Zn2ZrTiN4 in Pc | HSE06 | calculated bandgap energy 2.73 eV
MgSnN2 (magnesium tin nitride) in No. 115 | an optimally tuned hybrid with spin-orbit coupling | calculated bandgap energy 2.19 eV; vs expt.: MgSnN2 (alloy, Fm-3m): band gap 2.3 eV
NaSrTaSiO6 in No. 216 | HSE06 | calculated bandgap energy 4.88 eV
H8Si9C4O15F6 in No. 1 | HSE06 | calculated bandgap energy 5.48 eV
Y2Si2O7 (yttrium disilicate) in No. 11 | HSE06 | calculated bandgap energy 7.07 eV
MnB3 in No. 166 | r2SCAN | calculated bandgap energy 0.00 eV
BaZn2B3As2N3 in No. 150 | HSE06 | calculated bandgap energy 1.44 eV
CsSc8Te10 in No. 25 | r2SCAN | calculated bandgap energy 0.00 eV